## Mo2Pt2SSe4Te3 (Pm)
rev-vdW-DF2 results
mean distance from Mo to its 6 nearest neighbours: 2.639 Å
mean distance from Pt to its 6 nearest neighbours: 2.609 Å

## orthorhombic Ag2 Ba1 S4 Sn1 (I222, orthorhombic), (0 0 1) facet, 4.2-Å-thick slab
DFT (PBE) results
electron affinity: 3.83 eV

## monoclinic Fe1 Mn3 Ni7 Pt5 (P2, monoclinic)
PET-OMat-S (machine-learned potential) results
energy of formation: -0.23 eV per atom

## perovskite lanthanum lutetium oxide, (1 0 0) facet, 6.0-Å-thick slab
DFT (PBE) results
mean distance to the nearest neighbour: 2.157 Å
distance between the film's outermost nuclei: 4.782 Å
shortest distance between two atoms: 2.071 Å

## ordered HfSnSe1.5S0.5Te2, two-dimensional (2D) nanosheet
PET-OMat-S (machine-learned potential) results
energy of formation: -0.61 eV per atom

## monoclinic La3 Lu1 O6 (Cm, monoclinic), (0 1 0) facet, 7.7-Å-thick slab
HSE06 hybrid DFT results
ionization potential: 4.89 eV

## ilmenite-type lithium tantalate, (11-20) facet, 7.9-Å-thick slab
PET-OMat-S (machine-learned potential) results
surface energy: 0.91 J/m²

## Pb1 Tl1, thin film exposing the (11-20) face, t_film ≈ 10 Å, surface ∥ parent {110}_cubic, outermost Pb → Cd
DFT-LDA results
work function: 4.16 eV

## hexagonal tungsten disulfide (P6_3/mmc, hexagonal), two-dimensional (2D) nanosheet, 2 layers thick
r2SCAN meta-GGA results
electron affinity: 3.93 eV
expt.: WS2 (R3m): electron affinity 3.62 eV (film, 1 layer, inverse photoemission with UPS)

## MnSnGe (P4/nmm), (100) surface, 4.3 Å film
SevenNet-0 (machine-learned potential) results
remark: not the ground state
surface energy: 0.53 J/m²

## tetragonal Bi1 Hf1 Pt1 (I4mm, tetragonal)
SevenNet-0 (machine-learned potential) results
lowest optical phonon at the zone centre (negative if imaginary): 55.75 cm⁻¹

## tetragonal Ir1 O4 W1 (I4_1md, tetragonal), neutral W vacancy, 24-atom supercell, referenced to the pure elements
r2SCAN+SOC results
remark: doubtful: it includes the strain energy of another functional's geometry
defect formation energy: 3.30 eV